Relaxed structures from a DFT study of interstitial Cu in Si2CN4 (Aea2)

They can include metastable forms and reference structures, such as a clean host or a free molecule. Learned potentials proposed many of the starting structures, and made any amorphous part.

A periodic cell (C24CuN96Si48, charge -3), relaxed in r2SCAN:
169
Lattice="0 -13.9259 0 0 0 -14.5487 10.9346 -6.963 -7.2743" pbc="T T T"
N 10.649 -8.131 -21.555
C 10.831 -6.932 -21.577
N 10.161 -16.958 -21.116
Cu 9.332 -13.394 -20.663
Si 7.701 -18.107 -19.41
Si 10.382 -16.538 -19.408
C 10.674 -13.802 -19.435
Si 8.736 -9.865 -19.434
N 8.328 -8.219 -19.238
C 8.198 -7.019 -19.2
N 8.06 -5.821 -19.101
N 10.87 -15.037 -18.943
N 8.866 -17.095 -18.658
N 10.246 -10.168 -18.663
N 7.498 -10.779 -18.639
Si 8.717 -16.737 -16.999
Si 7.669 -11.118 -16.967
Si 4.925 -9.795 -16.98
Si 10.41 -9.783 -17.008
Si 6.004 -4.154 -16.972
C 10.924 -20.865 -16.782
N 10.729 -8.131 -16.759
N 8.292 -15.129 -16.674
C 8.173 -13.932 -16.713
N 8.019 -12.736 -16.654
N 5.296 -8.164 -16.734
C 5.456 -6.969 -16.734
N 5.615 -5.776 -16.673
N 7.509 -17.72 -16.219
N 10.215 -17.11 -16.225
N 6.15 -10.737 -16.217
N 3.41 -10.137 -16.222
N 8.895 -10.147 -16.227
N 4.788 -3.177 -16.223
Si 10.389 -16.733 -14.566
Si 8.739 -9.785 -14.554
Si 7.661 -18.058 -14.542
Si 4.942 -16.733 -14.545
Si 5.984 -11.082 -14.537
Si 0.427 -11.032 -14.526
Si 3.233 -9.754 -14.545
Si 2.209 -4.102 -14.522
N 5.348 -15.106 -14.325
N 10.767 -15.103 -14.304
C 5.487 -13.909 -14.325
N 0.073 -12.695 -14.278
N 5.63 -12.714 -14.278
N 2.924 -8.115 -14.316
N 8.385 -8.149 -14.291
C 8.212 -6.955 -14.311
C 2.76 -6.92 -14.327
N 8.043 -5.762 -14.272
N 2.645 -5.722 -14.319
N 6.15 -17.7 -13.789
N 8.88 -17.089 -13.801
N 1.984 -10.688 -13.813
N 7.5 -10.717 -13.791
N 10.249 -10.152 -13.802
N 4.751 -10.134 -13.794
N 0.708 -3.757 -13.779
N 3.437 -3.131 -13.783
Si 8.724 -16.741 -12.122
Si 7.644 -11.096 -12.109
Si 2.149 -11.026 -12.13
Si 4.926 -9.771 -12.108
Si 10.404 -9.796 -12.126
Si 0.569 -4.257 -12.084
Si 5.967 -4.094 -12.094
Si 3.293 -2.735 -12.094
N 8.374 -15.11 -11.86
N 2.925 -15.023 -11.923
C 8.203 -13.918 -11.896
C 2.759 -13.831 -11.916
N 8.058 -12.722 -11.895
N 2.584 -12.64 -11.879
N 10.786 -8.162 -11.882
N 5.357 -8.139 -11.884
C 5.454 -6.934 -11.895
N 5.566 -5.731 -11.861
N 0.486 -5.848 -11.651
N 7.51 -17.711 -11.389
N 10.245 -17.104 -11.39
N 6.123 -10.776 -11.369
N 0.621 -10.728 -11.425
N 3.386 -10.058 -11.389
N 8.891 -10.144 -11.379
N 2.074 -3.678 -11.359
N 4.818 -16.985 -11.344
Si 0.507 -11.062 -9.754
Si 7.654 -18.07 -9.707
Si 10.379 -16.751 -9.704
Si 5.992 -11.203 -9.662
Si 8.745 -9.774 -9.695
Si 3.261 -9.716 -9.704
Si 2.259 -4.078 -9.705
Si 5.029 -16.563 -9.628
N 10.77 -15.118 -9.479
N 0.178 -12.71 -9.463
N 8.469 -8.132 -9.479
C 8.262 -6.948 -9.509
N 8.076 -5.762 -9.492
N 2.966 -8.078 -9.4
C 2.808 -6.88 -9.425
N 5.752 -12.765 -9.262
N 2.702 -5.679 -9.344
N 5.517 -15.066 -9.221
N 6.131 -17.794 -8.976
N 8.891 -17.139 -8.981
N 2.011 -10.676 -8.974
N 7.5 -10.655 -8.972
N 4.759 -10.161 -8.965
N 0.721 -3.726 -8.951
N 10.263 -10.146 -8.946
N 3.451 -3.064 -8.949
C 6.097 -13.956 -8.84
C 7.318 -14.047 -7.781
N 7.751 -15.223 -7.454
Si 7.624 -11.252 -7.359
Si 8.586 -16.632 -7.333
N 7.883 -12.923 -7.271
Si 2.186 -11.086 -7.314
Si 4.94 -9.816 -7.294
Si 10.384 -9.812 -7.25
Si 6.01 -4.174 -7.292
Si 0.557 -4.121 -7.297
Si 3.301 -2.78 -7.278
N 2.536 -12.718 -7.069
C 0.011 -6.948 -7.072
C 2.748 -13.905 -7.031
N 5.308 -8.191 -7.005
C 5.462 -6.994 -7.033
N 0.19 -5.756 -7.036
N 5.615 -5.8 -6.985
N 2.935 -15.09 -6.907
N 7.522 -17.777 -6.529
N 6.145 -10.779 -6.528
N 0.678 -10.731 -6.536
N 8.874 -10.29 -6.546
N 3.411 -10.15 -6.533
N 2.059 -3.751 -6.53
N 4.791 -3.209 -6.519
Si 4.966 -16.778 -4.855
Si 0.528 -11.098 -4.863
Si 5.995 -11.137 -4.863
Si 3.263 -9.794 -4.86
Si 2.212 -4.132 -4.863
N 5.347 -15.153 -4.57
C 5.482 -13.956 -4.604
C 0.009 -13.93 -4.636
N 5.593 -12.755 -4.557
N 0.171 -12.735 -4.611
N 2.899 -8.159 -4.592
C 2.736 -6.965 -4.635
N 2.574 -5.77 -4.617
N 6.162 -17.763 -4.101
N 2.036 -10.744 -4.096
N 4.772 -10.163 -4.105
N 0.701 -3.781 -4.098
N 3.438 -3.189 -4.098
Si 2.177 -11.095 -2.41
Si 0.547 -4.139 -2.413
Si 3.279 -2.818 -2.427
N 2.924 -15.107 -2.182
C 2.742 -13.916 -2.199
N 2.564 -12.725 -2.162
C 0.011 -6.964 -2.203
N 0.206 -5.774 -2.174
N 0.667 -10.74 -1.674
N 2.057 -3.758 -1.666

A periodic cell (C24CuN96Si48, charge -2, atomic moments summing to 0.6 μB), relaxed in r2SCAN:
169
Lattice="0 -13.9259 0 0 0 -14.5487 10.9346 -6.963 -7.2743" pbc="T T T"
N 10.747 -8.151 -21.575
C 10.93 -6.96 -21.595
N 10.235 -17.103 -21.095
Si 10.382 -16.722 -19.417
Si 8.746 -9.712 -19.357
Si 7.754 -18.229 -19.347
N 10.758 -15.092 -19.22
N 8.426 -8.082 -19.039
N 8.237 -5.806 -18.908
N 6.184 -17.799 -18.652
N 8.86 -17.022 -18.683
N 7.503 -10.728 -18.651
N 10.242 -10.213 -18.659
C 8.849 -6.896 -18.545
C 10.085 -6.868 -17.471
N 10.524 -19.605 -17.153
Si 8.737 -16.722 -16.998
Si 7.677 -11.084 -16.977
Si 4.931 -9.793 -16.999
Si 10.368 -9.621 -17.032
N 10.548 -7.989 -16.966
Si 6.028 -4.17 -16.975
N 5.291 -8.164 -16.753
N 8.331 -15.103 -16.689
C 8.182 -13.909 -16.731
N 8.026 -12.714 -16.702
C 5.48 -6.974 -16.73
N 5.651 -5.785 -16.627
N 7.523 -17.687 -16.222
N 10.252 -17.04 -16.238
N 6.148 -10.739 -16.226
N 3.417 -10.14 -16.238
N 8.886 -10.135 -16.215
N 4.793 -3.194 -16.233
Si 7.692 -18.042 -14.556
Si 4.952 -16.736 -14.564
Si 10.408 -16.694 -14.579
Si 0.526 -11.099 -14.554
Si 5.999 -11.084 -14.55
Si 3.263 -9.769 -14.564
Si 8.727 -9.752 -14.561
Si 2.212 -4.116 -14.551
N 5.322 -15.104 -14.32
N 10.779 -15.064 -14.273
C 5.476 -13.908 -14.327
C 10.926 -13.867 -14.35
N 0.195 -12.735 -14.301
N 5.63 -12.713 -14.273
N 2.905 -8.135 -14.317
N 8.324 -8.134 -14.264
C 2.751 -6.939 -14.338
C 8.207 -6.934 -14.303
N 2.6 -5.744 -14.306
N 8.07 -5.736 -14.26
N 6.169 -17.691 -13.802
N 8.894 -17.055 -13.803
N 2.043 -10.724 -13.82
N 7.507 -10.72 -13.792
N 4.774 -10.122 -13.801
N 10.236 -10.099 -13.788
N 0.7 -3.764 -13.805
N 3.438 -3.155 -13.802
Si 8.736 -16.718 -12.128
Si 2.177 -11.068 -12.134
Si 7.655 -11.078 -12.118
Si 4.915 -9.763 -12.119
Si 10.396 -9.758 -12.116
Si 0.55 -4.13 -12.124
Si 6.01 -4.123 -12.127
Si 3.286 -2.785 -12.12
C 10.912 -20.861 -11.883
N 2.955 -15.078 -11.873
C 2.735 -13.892 -11.906
C 8.186 -13.902 -11.879
N 2.537 -12.705 -11.899
N 8.015 -12.709 -11.854
N 5.283 -8.132 -11.873
C 0.047 -6.949 -11.944
C 5.46 -6.941 -11.895
N 0.284 -5.771 -11.897
N 5.635 -5.749 -11.864
N 8.354 -15.095 -11.84
N 10.757 -8.13 -11.832
N 7.526 -17.696 -11.383
N 10.246 -17.074 -11.373
N 0.695 -10.667 -11.405
N 6.145 -10.714 -11.366
N 3.41 -10.128 -11.377
N 8.883 -10.131 -11.361
N 2.066 -3.744 -11.378
N 4.801 -3.155 -11.372
Si 0.378 -11.222 -9.777
Si 7.67 -18.064 -9.705
Si 4.956 -16.741 -9.685
Si 10.397 -16.74 -9.69
Si 5.956 -11.069 -9.686
Si 3.173 -9.795 -9.696
Si 8.719 -9.784 -9.681
Si 2.179 -4.098 -9.694
C 5.437 -13.901 -9.468
N 2.723 -8.168 -9.456
C 2.612 -6.962 -9.468
C 8.199 -6.964 -9.471
N 8.034 -5.772 -9.481
N 5.303 -15.099 -9.436
N 10.771 -15.112 -9.419
N 5.571 -12.701 -9.449
N 8.376 -8.155 -9.418
N 2.468 -5.761 -9.444
N 1.976 -10.85 -9
N 4.729 -10.091 -8.957
N 0.686 -3.627 -8.959
N 6.178 -17.696 -8.942
N 8.891 -17.115 -8.948
N 7.486 -10.739 -8.939
N 10.235 -10.156 -8.939
N 3.443 -3.186 -8.942
C 5.188 -6.998 -7.401
Si 8.69 -16.803 -7.255
Si 2.17 -11.121 -7.314
Si 7.656 -11.124 -7.258
Si 10.382 -9.784 -7.259
Si 4.938 -9.739 -7.267
Si 5.989 -4.252 -7.269
Si 0.52 -4.066 -7.31
Si 3.297 -2.82 -7.264
C 8.164 -13.966 -7.054
N 5.537 -5.832 -7.075
N 0.133 -5.706 -7.088
N 8.28 -15.168 -7.022
N 2.943 -15.114 -6.991
C 2.738 -13.925 -7.019
N 8.046 -12.763 -7.04
N 2.548 -12.735 -6.965
N 5.483 -8.167 -6.848
N 3.389 -10.127 -6.562
N 7.53 -17.838 -6.51
N 6.114 -10.817 -6.544
N 0.671 -10.719 -6.538
N 8.872 -10.143 -6.509
N 2.04 -3.76 -6.531
N 4.807 -3.204 -6.523
Cu 6.9 -7.952 -5.602
Si 0.518 -11.079 -4.867
Si 6.005 -11.136 -4.855
Si 3.258 -9.787 -4.881
Si 2.201 -4.139 -4.864
Si 4.991 -16.803 -4.85
N 5.362 -15.171 -4.551
C 5.514 -13.974 -4.59
N 5.666 -12.776 -4.563
N 0.132 -12.703 -4.59
N 2.905 -8.159 -4.577
C 2.722 -6.968 -4.628
N 2.521 -5.779 -4.606
N 2.034 -10.738 -4.115
N 4.756 -10.19 -4.115
N 0.691 -3.758 -4.098
N 3.446 -3.205 -4.111
Si 2.199 -11.104 -2.442
Si 0.535 -4.129 -2.423
Si 3.288 -2.828 -2.444
N 2.922 -15.12 -2.189
C 2.753 -13.927 -2.223
N 2.584 -12.733 -2.199
C 0.009 -6.956 -2.186
N 0.183 -5.763 -2.171
N 0.687 -10.75 -1.688
N 2.052 -3.764 -1.68

A periodic cell (C12CuN48Si24, charge -2, atomic moments summing to 0.7 μB), relaxed in r2SCAN with forces of up to 0.20 eV/Å left:
85
Lattice="10.9346 0 0 5.4673 -6.963 -7.2743 5.4673 6.963 -7.2743" pbc="T T T"
C 10.941 0.004 -14.32
C 16.417 -0.02 -14.333
N 13.792 -1.197 -11.888
N 19.33 -1.22 -11.886
C 13.667 0 -11.923
C 19.16 -0.026 -11.895
N 13.519 1.198 -11.92
N 19.012 1.169 -11.862
Si 13.147 -4.163 -9.716
Si 7.673 -4.134 -9.696
Si 10.424 -2.847 -9.725
Si 15.878 -2.729 -9.696
Si 16.936 2.733 -9.676
Si 11.471 2.811 -9.715
Si 14.214 4.131 -9.699
Si 8.747 4.157 -9.714
N 16.191 -1.123 -9.609
N 10.811 -1.215 -9.483
C 10.96 -0.019 -9.492
N 16.591 1.163 -9.452
N 11.112 1.177 -9.444
N 17.095 -3.771 -8.957
N 8.906 -3.17 -8.954
N 14.357 -3.193 -8.959
C 16.44 -0.02 -8.962
N 7.526 3.209 -8.96
N 12.99 3.155 -8.955
N 15.729 3.794 -8.96
N 11.635 -3.795 -8.946
N 10.255 3.764 -8.948
Si 11.479 -4.164 -7.276
Si 5.996 -4.118 -7.284
Si 8.76 -2.803 -7.276
Si 14.19 -2.847 -7.287
Si 7.686 2.829 -7.297
Si 13.14 2.786 -7.28
Si 10.414 4.127 -7.278
Si 15.89 4.123 -7.281
C 8.263 0.025 -7.06
N 8.213 1.234 -7.061
N 5.668 -5.766 -7.017
N 11.067 -5.784 -7.028
N 13.666 -1.255 -7.017
N 8.518 -1.158 -7.005
Cu 5.584 -0.236 -7.02
C 13.606 -0.047 -7.048
N 13.454 1.149 -7.022
N 10.832 5.745 -7.026
N 5.277 5.776 -7.017
N 12.997 -3.846 -6.525
N 7.515 -3.746 -6.531
N 10.263 -3.202 -6.518
N 15.707 -3.169 -6.529
N 6.177 3.166 -6.534
N 11.628 3.157 -6.523
N 14.367 3.746 -6.536
N 8.895 3.809 -6.533
C 5.511 -0.03 -5.071
Si 7.665 -4.135 -4.857
Si 5.998 2.689 -4.853
Si 14.228 4.11 -4.857
Si 13.153 -4.164 -4.835
Si 10.425 -2.849 -4.837
Si 4.958 -2.726 -4.838
Si 11.461 2.816 -4.839
Si 8.729 4.137 -4.849
N 10.785 -1.211 -4.585
C 10.948 -0.017 -4.613
N 11.111 1.178 -4.58
N 5.662 1.125 -4.47
N 5.299 -1.166 -4.439
N 6.149 -3.806 -4.112
N 11.64 -3.802 -4.094
N 3.431 -3.188 -4.105
N 8.895 -3.185 -4.103
N 7.52 3.165 -4.108
N 12.987 3.168 -4.105
N 4.801 3.755 -4.117
N 10.242 3.771 -4.101
N 8.337 -1.214 -2.157
C 2.759 0.014 -2.183
C 8.197 -0.017 -2.188
N 2.914 -1.179 -2.14
N 2.58 1.207 -2.144
N 8.08 1.182 -2.137

A periodic cell (C12CuN48Si24, charge -2, atomic moments summing to 0.7 μB), relaxed in r2SCAN with forces of up to 0.17 eV/Å left:
85
Lattice="10.9346 0 0 5.4673 -6.963 -7.2743 5.4673 6.963 -7.2743" pbc="T T T"
C 16.414 -0.044 -14.282
C 10.916 -0.039 -14.24
N 13.8 -1.201 -11.874
C 19.112 -0.054 -11.859
C 13.683 -0.003 -11.877
N 19.325 -1.243 -11.831
N 18.893 1.134 -11.83
N 13.569 1.195 -11.818
Si 7.666 -4.314 -9.65
Si 10.377 -2.876 -9.663
Si 11.461 2.787 -9.663
Si 16.935 2.828 -9.661
Si 14.185 4.145 -9.652
Si 8.715 4.21 -9.651
Si 13.161 -4.115 -9.639
Si 15.887 -2.814 -9.638
C 10.929 -0.046 -9.46
N 10.736 -1.238 -9.436
N 16.327 -1.197 -9.378
C 16.408 0.006 -9.43
N 11.103 1.145 -9.446
N 16.509 1.207 -9.437
N 11.624 -3.811 -8.908
N 17.075 -3.823 -8.912
N 8.868 -3.234 -8.925
N 14.351 -3.117 -8.896
N 7.518 3.14 -8.919
N 12.96 3.197 -8.917
N 10.237 3.732 -8.914
N 15.71 3.792 -8.91
Si 8.725 -2.87 -7.26
N 13.486 1.071 -7.292
Si 13.143 2.695 -7.255
Si 7.675 2.794 -7.25
Si 10.41 4.104 -7.251
Si 5.992 -4.192 -7.245
Si 11.477 -4.183 -7.232
Si 14.192 -2.739 -7.188
Si 15.859 4.104 -7.221
N 11.105 -5.811 -6.981
N 8.371 -1.23 -7.008
C 8.204 -0.036 -7.027
N 8.036 1.158 -6.99
N 10.817 5.722 -6.955
N 5.582 -5.805 -6.918
N 5.284 5.729 -6.926
N 13.846 -1.2 -6.736
N 7.504 -3.807 -6.482
N 12.992 -3.826 -6.497
N 10.242 -3.218 -6.493
N 15.722 -3.215 -6.493
C 13.655 0.065 -6.498
N 6.16 3.138 -6.48
N 11.621 3.132 -6.493
N 8.898 3.739 -6.478
N 14.35 3.715 -6.485
Si 7.673 -4.155 -4.81
Si 13.139 -4.17 -4.816
Si 4.939 -2.867 -4.822
Si 10.396 -2.821 -4.824
Si 6.022 2.771 -4.802
Si 11.442 2.804 -4.814
Si 8.742 4.137 -4.815
Si 14.178 4.065 -4.812
N 10.704 -1.18 -4.593
Cu 13.667 -0.241 -4.578
C 5.557 -0.062 -4.568
C 10.848 0.019 -4.593
N 5.423 -1.262 -4.546
N 5.794 1.121 -4.53
N 10.873 1.227 -4.541
N 6.154 -3.84 -4.07
N 11.624 -3.768 -4.064
N 3.437 -3.236 -4.06
N 8.883 -3.174 -4.06
N 12.956 3.118 -4.062
N 4.768 3.701 -4.063
N 10.257 3.825 -4.054
N 7.523 3.188 -4.047
C 2.707 -0.037 -2.639
N 8.367 -1.175 -2.13
C 8.238 0.024 -2.145
N 8.115 1.224 -2.101
N 2.907 -1.19 -2.01
N 2.519 1.089 -1.979

A periodic cell (C24CuN96Si48, charge +2, atomic moments summing to 0.9 μB), relaxed in r2SCAN with forces of up to 0.12 eV/Å left:
169
Lattice="0 -13.9259 0 0 0 -14.5487 10.9346 -6.963 -7.2743" pbc="T T T"
N 10.857 -8.348 -21.536
N 10.278 -17.242 -21.108
Si 7.667 -18.028 -19.397
Si 10.426 -16.84 -19.415
Si 8.724 -9.784 -19.423
N 8.428 -8.121 -19.273
C 8.249 -6.927 -19.253
N 8.088 -5.729 -19.196
N 8.907 -17.044 -18.665
N 10.234 -10.187 -18.666
N 7.481 -10.685 -18.647
Si 8.748 -16.67 -16.977
Si 7.631 -11.032 -16.966
Si 10.392 -9.767 -16.992
Si 4.877 -9.715 -16.968
Si 6.011 -4.092 -16.97
N 8.448 -15.025 -16.784
C 8.2 -13.844 -16.758
N 10.789 -8.142 -16.805
C 10.914 -20.872 -16.746
N 7.97 -12.664 -16.69
C 5.41 -6.903 -16.712
N 5.686 -5.729 -16.715
N 5.115 -8.074 -16.64
N 7.518 -17.613 -16.226
N 10.254 -17.049 -16.227
N 6.121 -10.646 -16.223
N 3.371 -10.162 -16.228
N 8.873 -10.082 -16.236
N 4.765 -3.15 -16.227
Si 4.917 -16.673 -14.558
Si 0.548 -11.321 -14.567
Si 5.95 -11.01 -14.552
Si 3.168 -9.837 -14.561
Si 8.71 -9.699 -14.562
Si 2.23 -4.191 -14.552
Si 7.679 -17.976 -14.545
Si 10.413 -16.682 -14.546
Cu 0.228 -8.289 -14.379
N 2.361 -8.262 -14.361
C 2.582 -7.039 -14.362
N 10.815 -15.069 -14.285
N 5.193 -15.021 -14.317
C 5.37 -13.826 -14.321
N 0.146 -12.914 -14.273
N 5.532 -12.629 -14.27
N 8.361 -8.067 -14.316
C 8.201 -6.871 -14.329
N 2.671 -5.851 -14.308
N 8.039 -5.677 -14.285
C 0.032 -0.19 -14.3
N 6.162 -17.601 -13.807
N 8.896 -17.01 -13.786
N 2.034 -10.891 -13.792
N 7.469 -10.647 -13.811
N 10.222 -10.082 -13.81
N 4.711 -10.01 -13.821
N 0.681 -3.984 -13.799
N 3.412 -3.205 -13.803
N 0.039 -8.213 -12.348
Si 8.741 -16.662 -12.106
Si 2.211 -11.165 -12.089
Si 7.633 -11.034 -12.144
Si 4.881 -9.703 -12.127
Si 10.389 -9.741 -12.133
Si 0.539 -4.182 -12.089
Si 6.012 -4.078 -12.144
Si 3.254 -2.841 -12.121
C 0.096 -7.024 -12.001
C 10.902 -20.855 -11.879
N 2.808 -15.161 -11.883
C 8.191 -13.854 -11.874
N 7.984 -12.668 -11.902
C 5.422 -6.89 -11.901
N 5.651 -5.708 -11.909
N 8.409 -15.04 -11.772
C 2.7 -13.963 -11.844
N 5.174 -8.07 -11.84
N 10.794 -8.129 -11.84
N 0.182 -5.858 -11.77
N 2.581 -12.766 -11.742
N 7.524 -17.656 -11.38
N 10.274 -17.03 -11.363
N 0.686 -10.781 -11.352
N 6.119 -10.661 -11.396
N 3.383 -10.126 -11.38
N 8.874 -10.101 -11.376
N 2.055 -3.84 -11.369
N 4.779 -3.141 -11.38
Si 7.654 -18.082 -9.722
Si 10.432 -16.831 -9.681
Si 4.939 -16.708 -9.703
Si 0.514 -11.11 -9.66
Si 5.955 -11.065 -9.73
Si 3.228 -9.763 -9.698
Si 8.729 -9.795 -9.691
Si 2.206 -4.133 -9.671
C 5.452 -13.892 -9.488
N 5.566 -12.692 -9.498
N 2.8 -8.147 -9.465
N 8.023 -5.788 -9.479
N 5.35 -15.093 -9.415
N 0.1 -12.713 -9.363
C 8.246 -6.974 -9.445
C 2.701 -6.946 -9.436
N 2.586 -5.747 -9.357
N 8.485 -8.155 -9.345
N 6.152 -17.699 -8.958
N 8.893 -17.121 -8.962
N 7.478 -10.742 -8.962
N 10.228 -10.293 -8.951
N 4.754 -10.094 -8.959
N 0.673 -3.765 -8.961
N 3.418 -3.134 -8.961
N 2.037 -10.752 -8.943
Si 8.757 -16.779 -7.296
Si 2.196 -11.082 -7.263
Si 7.605 -11.124 -7.295
Si 10.406 -9.947 -7.278
Si 4.912 -9.74 -7.281
Si 0.506 -4.095 -7.278
Si 5.988 -4.11 -7.279
Si 3.258 -2.774 -7.285
N 8.863 -15.056 -7.051
C 8.346 -13.935 -7.092
N 7.927 -12.816 -7.088
N 2.906 -15.078 -7.019
C 2.736 -13.886 -7.017
N 2.57 -12.693 -6.95
N 5.301 -8.118 -7.015
C 0.004 -6.907 -7.028
C 5.502 -6.93 -7.021
N 0.13 -5.71 -6.981
N 5.72 -5.744 -6.963
N 7.492 -17.597 -6.516
N 0.675 -10.714 -6.529
N 6.122 -10.734 -6.528
N 8.886 -10.261 -6.529
N 3.402 -10.09 -6.527
N 2.029 -3.734 -6.545
N 4.766 -3.156 -6.527
Si 4.926 -16.71 -4.852
Si 0.518 -11.089 -4.863
Si 3.231 -9.751 -4.85
Si 2.199 -4.125 -4.885
Si 5.963 -11.062 -4.837
N 5.278 -15.079 -4.591
C 5.437 -13.882 -4.605
N 0.071 -12.69 -4.574
N 5.604 -12.688 -4.561
C 2.685 -6.95 -4.628
N 2.561 -5.752 -4.633
N 2.793 -8.149 -4.548
N 6.163 -17.663 -4.1
N 2.041 -10.772 -4.114
N 4.752 -10.075 -4.099
N 0.675 -3.778 -4.126
N 3.414 -3.177 -4.106
Si 2.216 -11.181 -2.459
Si 0.541 -4.187 -2.479
N 0.196 -5.894 -2.35
Si 3.242 -2.852 -2.43
C 2.707 -13.991 -2.198
N 2.658 -12.786 -2.209
C 0.09 -7.063 -2.163
N 2.749 -15.194 -2.119
N 0.014 -8.264 -1.833
N 0.679 -10.901 -1.685
N 2.045 -3.888 -1.686

A periodic cell (C12CuN48Si24, charge -1), relaxed in r2SCAN with forces of up to 0.20 eV/Å left:
85
Lattice="10.9346 0 0 5.4673 -6.963 -7.2743 5.4673 6.963 -7.2743" pbc="T T T"
C 10.968 -0.027 -14.305
C 16.302 0.057 -14.324
N 13.747 -1.194 -11.995
C 13.687 0.009 -11.92
C 19.147 -0.04 -11.914
N 18.999 1.156 -11.945
N 19.308 -1.235 -11.843
N 13.604 1.209 -11.808
N 15.755 -3.056 -11.337
Si 7.671 -4.162 -9.692
Si 13.208 -4.089 -9.667
Si 10.418 -2.844 -9.713
Si 16.962 2.7 -9.665
Si 11.492 2.806 -9.696
Si 8.765 4.147 -9.725
Si 14.234 4.159 -9.691
Si 15.993 -2.631 -9.61
N 10.777 -1.201 -9.497
C 10.951 -0.01 -9.475
N 11.13 1.182 -9.398
N 16.564 -1.175 -9.152
N 16.771 1.14 -9.224
N 17.077 -3.886 -8.967
N 8.925 -3.231 -8.973
N 7.518 3.297 -8.969
N 15.727 3.734 -8.959
N 10.273 3.776 -8.957
N 11.661 -3.763 -8.947
N 14.397 -3.064 -8.944
N 12.996 3.203 -8.949
C 17.126 -0.044 -8.795
C 7.437 -0.097 -7.724
N 7.934 -1.232 -7.371
Si 7.633 2.734 -7.354
Si 6.027 -4.177 -7.278
Si 11.436 -4.078 -7.269
Si 14.228 -2.789 -7.259
Si 8.629 -2.713 -7.332
Si 13.139 2.838 -7.274
Si 15.894 4.11 -7.29
Si 10.379 4.164 -7.285
N 7.947 1.068 -7.223
N 5.319 5.745 -7.071
N 11.032 -5.714 -7.008
C 13.666 0.015 -6.987
N 13.409 1.195 -6.992
N 10.623 5.828 -7.042
N 5.681 -5.802 -6.929
N 13.893 -1.165 -6.898
N 7.541 -3.815 -6.519
N 12.971 -3.752 -6.528
N 15.728 -3.226 -6.521
N 10.22 -3.051 -6.546
N 6.173 3.172 -6.516
N 11.645 3.272 -6.517
N 8.905 3.662 -6.516
N 14.379 3.765 -6.525
Cu 9.388 1.021 -6.025
Si 13.132 -4.173 -4.861
Si 7.709 -4.145 -4.851
Si 4.958 -2.856 -4.858
Si 8.757 4.152 -4.853
Si 10.429 -2.823 -4.844
N 10.864 1.236 -4.778
Si 6.049 2.793 -4.849
Si 11.451 2.909 -4.841
Si 14.223 4.106 -4.848
C 10.887 -0.003 -4.664
N 5.333 -1.225 -4.597
C 5.52 -0.035 -4.617
N 5.705 1.158 -4.569
N 10.932 -1.195 -4.476
N 11.609 -3.855 -4.106
N 6.18 -3.814 -4.099
N 3.439 -3.221 -4.115
N 8.898 -3.121 -4.106
N 12.99 3.123 -4.113
N 7.559 3.176 -4.081
N 4.806 3.74 -4.111
N 3.051 -1.169 -2.251
C 2.811 0.005 -2.24
C 8.275 0.042 -2.152
N 2.584 1.183 -2.177
N 8.414 -1.159 -2.144
N 8.145 1.243 -2.103
